Computed values

According to r²SCAN, CaLaCo2Al4 [P21/m] has an average volume per atom of 19 Å^3/atom.
At the r²SCAN level, Mo3OS5 [Cm] shows an average volume per atom of 18 Å^3/atom.
According to r2SCAN+rVV10, K3Y5Bi4Se2 [R-3m] has an average volume per atom of 36 Å^3/atom.
According to r2SCANh, Ba22PbHgW8O48 [P-1] has an average volume per atom of 16 Å^3/atom.
According to r2SCANh, Sr3WO6 [R-3] has an average volume per atom of 16 Å^3/atom.
At the r²SCAN level, Cr2ZrO8 [Pmn21] shows an average volume per atom of 17 Å^3/atom.
At the r2SCAN+D4 level, Hf2N3H2 [C2/m] shows an average volume per atom of 10 Å^3/atom.
According to r²SCAN, TaMoB [Fmmm] has an average volume per atom of 13 Å^3/atom.
According to r²SCAN, Y2CdF8 [P21/c] has an average volume per atom of 13 Å^3/atom.
At the r²SCAN level, Th5N4H8 [P-1] shows an average volume per atom of 13 Å^3/atom.
According to r²SCAN, Ti4Mo5Al23 [P4/mmm] has an average volume per atom of 15 Å^3/atom.
At the HSE06 level, LuV2O6 [C2/m] shows an average volume per atom of 12 Å^3/atom.
Experiment gives Ag3AsS3 (R3c) a volume of 20.85 Å³/atom (63 K, diffraction). According to r²SCAN, proustite Ag3AsS3 has an average volume per atom of 22 Å^3/atom.
According to r2SCANh, Sr16Ca7TiGeW7O48 [P1] has an average volume per atom of 14 Å^3/atom.
According to r²SCAN, KTaSe3 [Pnma] has an average volume per atom of 27 Å^3/atom.
When ZnGeP2 (I-42d) is measured, the volume is 20.05 Å³/atom (diffraction). According to r²SCAN, ZnGeP2 [Pna21] has an average volume per atom of 20 Å^3/atom.
When LaGaO3 (Pnma) is measured, the volume is 11.74 Å³/atom (diffraction). According to HSE06, orthorhombic perovskite LaGaO3 has an average volume per atom of 12 Å^3/atom.
At the r2SCAN+rVV10 level, Cs2SrSb4O12 [R-3] shows an average volume per atom of 17 Å^3/atom.
At the r²SCAN level, Zn24Be3S26 [Cm] shows an average volume per atom of 19 Å^3/atom.
At the r²SCAN level, RbCaAu2As2 [P-6m2] shows an average volume per atom of 26 Å^3/atom.
At the r²SCAN level, AgUO2(BO3) [Pbcm] shows an average volume per atom of 13 Å^3/atom.
Measurements on CaTeO3 (P-1) find a volume of 16.45 Å³/atom (275 K, diffraction). According to r2SCAN+rVV10, CaTeO3 [Pca21] has an average volume per atom of 17 Å^3/atom.
At the r2SCAN+rVV10 level, GeNb2Mo2S8 [P21/c] shows an average volume per atom of 19 Å^3/atom.
At the r²SCAN level, Ti2HgH [P4/nmm] shows an average volume per atom of 14 Å^3/atom.
At the PBEsol level, Ta2ReB2 [Pmmn] shows an average volume per atom of 12 Å^3/atom.
In experiments on PbSc2S4 (Pnma), the volume is 21.40 Å³/atom (diffraction). According to r²SCAN, PbSc2S4 [Cmcm] has an average volume per atom of 22 Å^3/atom.
At the r2SCAN+rVV10 level, Al2BiAs [I-42d] shows an average volume per atom of 27 Å^3/atom.
At the HSE06+D3 level, Cd2SnS4 [I-4] shows an average volume per atom of 24 Å^3/atom.
At the r2SCAN+U level, Ca8Ni15O20(PO6)(O2)7 [Pm] shows an average volume per atom of 13 Å^3/atom.
According to r²SCAN, Sc2HfTi2C4 [C2/m] has an average volume per atom of 13 Å^3/atom.
According to revTPSS, MoRe2C [P-3m1] has an average volume per atom of 12 Å^3/atom.
Experiment gives SrZnO2 (Pnma) a volume of 13.90 Å³/atom (diffraction). According to HSE06, SrZnO2 [I-42d] has an average volume per atom of 14 Å^3/atom.